When unstrained In2Te3 (F-43m) is measured, the volume is 35.18 Å³/atom (diffraction). rVV10 gives Bi2Te3-type indium(III) telluride (+0.75% strain applied along the [11-20] axis) a volume of 32.3 Å3/atom.

HSE06+D3 predicts that GaBiS (No. 12) (+0.5% (100) biaxial strain) has a volume of 28.0 Å3/atom.

HSE06+D3(BJ) gives In3Te4 (No. 166) (+1.5% strain applied along the [0001] axis) a volume of 29.3 Å3/atom.

DFT-r2SCAN gives Ca2Cu2ZnO2S2 (No. 139) a volume of 14.6 Å3/atom.

PET-OMat-S (machine-learned potential) predicts that BaSrRh2O6 (P3m1) (+3.6% biaxial strain in the (0001) plane) has a volume of 15.6 Å3/atom.

DFT-PBEsol gives CuBi2S4 (No. 12) a volume of 21.5 Å3/atom.

SOGGA predicts that In7GaP5As3 (No. 156) has a volume of 25.4 Å3/atom.

When C10H8N6 (P21) is measured, the volume is 9.85 Å³/atom (296 K, diffraction). HSE06+D3 gives C10H8N6 (No. 4) a volume of 10.5 Å3/atom.

DFT-PBEsol predicts that Si2CO6 (C2) (+0.5% biaxial strain in the (001) plane) has a volume of 10.4 Å3/atom.

MACE-MPA-0 (machine-learned potential) predicts that Mn3Fe2Pt (No. 156) (remark: not the ground state) has a volume of 12.4 Å3/atom.

EAM (force field) predicts that Ta3W (No. 71) has a volume of 17.4 Å3/atom.

GAM predicts that BiCuO2 (No. 166) has a volume of 18.3 Å3/atom.

MS-PBEl predicts that ZrTiNi2Au2Al2 (No. 156) has a volume of 15.8 Å3/atom.

DFT-r2SCAN predicts that NiZnAs (No. 216) has a volume of 14.8 Å3/atom.

DFT-r2SCAN gives AgCu (No. 123) (-2% strain applied along the [100] axis) a volume of 14.4 Å3/atom.

vdW-DF2 gives TaAu3 (No. 59) a volume of 19.5 Å3/atom.

DFT-r2SCAN gives ordered Hf0.25Zr0.75N (No. 12) (-0.75% strain applied along the [100] axis) a volume of 11.9 Å3/atom.

DFT-HSE06 gives Ca2Pd6Ga (No. 12) (+2% strain applied along the [100] axis) a volume of 18.4 Å3/atom.

rVV10 predicts that C16H16N2S4 (P-1) (at 4 GPa) has a volume of 8.9 Å3/atom.

As measured, Fe3Ga (Pm-3m) has a volume of 12.67 Å³/atom (diffraction). PET-OMat-S (machine-learned potential) gives L12 Fe3Ga (Pm-3m) a volume of 12.2 Å3/atom.

PET-MAD-S 1.6 (machine-learned potential) gives TiNbGaC (No. 6) a volume of 13.9 Å3/atom.

DFT-PBEsol gives Au6Sn2Bi3Sb (Amm2) a volume of 23.8 Å3/atom.

In the lab, C6H3I3 (P212121) at ambient pressure shows a volume of 18.62 Å³/atom (161 K, diffraction). rVV10 gives C6H3I3 (No. 19) (at 3 gigapascals) a volume of 15.7 Å3/atom.

DFT-HSE06 gives ZnIn2SnN4 (No. 6) a volume of 14.5 Å3/atom.